First-principles data

* orthorhombic Mn$_{2}$Co$_{3}$PtNi$_{2}$ in Pmm2: DFT-r2SCAN magnetic moment per atom 1.83 μB per atom
* hexagonal PuIr$_{3}$B$_{2}$ in P6/mmm, ε$_{biax}$ = +2.4% in the (0001) plane: DFT-PBEsol magnetic moment per atom 0.87 μB per atom
* monoclinic Sr$_{2}$VO$_{3}$ in C2/m: HISS magnetic moment per atom 0.00 μB per atom
* monoclinic Sc$_{3}$CoRh$_{2}$Pt$_{6}$ in C2/m, ε$_{biax}$ = -2.4% in the (001) plane: DFT-PBEsol magnetic moment per atom 0.13 μB per atom
* orthorhombic CaMn$_{2}$O$_{5}$ in Pmmn: M06-SX magnetic moment per atom 0.00 μB per atom
* trigonal CrVZrN$_{3}$ in P3m1, ε$_{biax}$ = +1.5% in the (0001) plane: DFT (LDA) magnetic moment per atom 0.29 μB per atom
* orthorhombic Fe$_{3}$Cu in Cmcm: r2SCAN+rVV10 magnetic moment per atom 2.06 μB per atom
* trigonal Ta$_{3}$VS$_{6}$Se$_{2}$ in P3m1: rVV10 (remark: doubtful: a missing or small moment may come from starting with too little spin, or none) magnetic moment per atom 0.10 μB per atom
* tetragonal La$_{2}$CrIr$_{3}$P$_{4}$ in P$\bar{4}$m2: DFT-PBEsol magnetic moment per atom 0.25 μB per atom
* trigonal Ba$_{3}$FeSn$_{2}$O$_{9}$ in P$\bar{3}$m1, pressure: 2.5 GPa: DFT-HSE06 magnetic moment per atom 0.27 μB per atom
* Hg2CuTi-type Mn$_{2}$CoGe: vdW-DF-cx magnetic moment per atom 0.75 μB per atom [measured: saturation moment per atom = 0.7475 μB (polycrystal, 5 K, SQUID)]
* tetragonal Mg$_{2}$GdAg in I4/mmm: LDA+U magnetic moment per atom 0.00 μB per atom
* rhombohedral MnAuF$_{6}$ in R$\bar{3}$: DFT-HSE06 magnetic moment per atom 0.25 μB per atom
* rhombohedral SrV$_{3}$Mn$_{4}$O$_{12}$ in R$\bar{3}$: DFT-r2SCAN magnetic moment per atom 1.05 μB per atom
* tetragonal WRuNi$_{2}$Ge$_{2}$ in P4mm: HISS magnetic moment per atom 0.33 μB per atom
* trigonal Cs$_{2}$LiCrH$_{6}$ in P$\bar{3}$m1, ferromagnetic (0001) planes stacked antiferromagnetically: vdW-DF2 magnetic moment per atom 0.00 μB per atom
* TaCo2 in Fd-3m: optB86b-vdW magnetic moment per atom 0.15 μB per atom
* AuCrS2 in P2/c, no. 13: DFT-HSE06 (remark: not the ground state) magnetic moment per atom 0.75 μB per atom
* LaCuV2O7Cl in P4/mmm, on the lattice of LaCuTa2O7Cl: DFT-HSE06 magnetic moment per atom 0.08 μB per atom
* rhombohedral Eu$_{3}$SnZnTe$_{5}$ in R3m, pressure: 1 GPa: DFT-HSE06 magnetic moment per atom 2.10 μB per atom
* tetragonal Fe$_{2}$CrCSn in P4/mmm, ε$_{biax}$ = +1% in the (001) plane: r2SCAN+SOC magnetic moment per atom 0.94 μB per atom
* orthorhombic InCrFBrCl in Pmm2, FM: SOGGA magnetic moment per atom 0.80 μB per atom
* Ni2CoTaO6 in R3: AM05 magnetic moment per atom 0.40 μB per atom
* trigonal Co$_{2}$AgAl$_{3}$ in P3m1: TPSS (remark: doubtful: the run may have ended in a false, metastable or unconverged electronic or spin state) magnetic moment per atom 0.11 μB per atom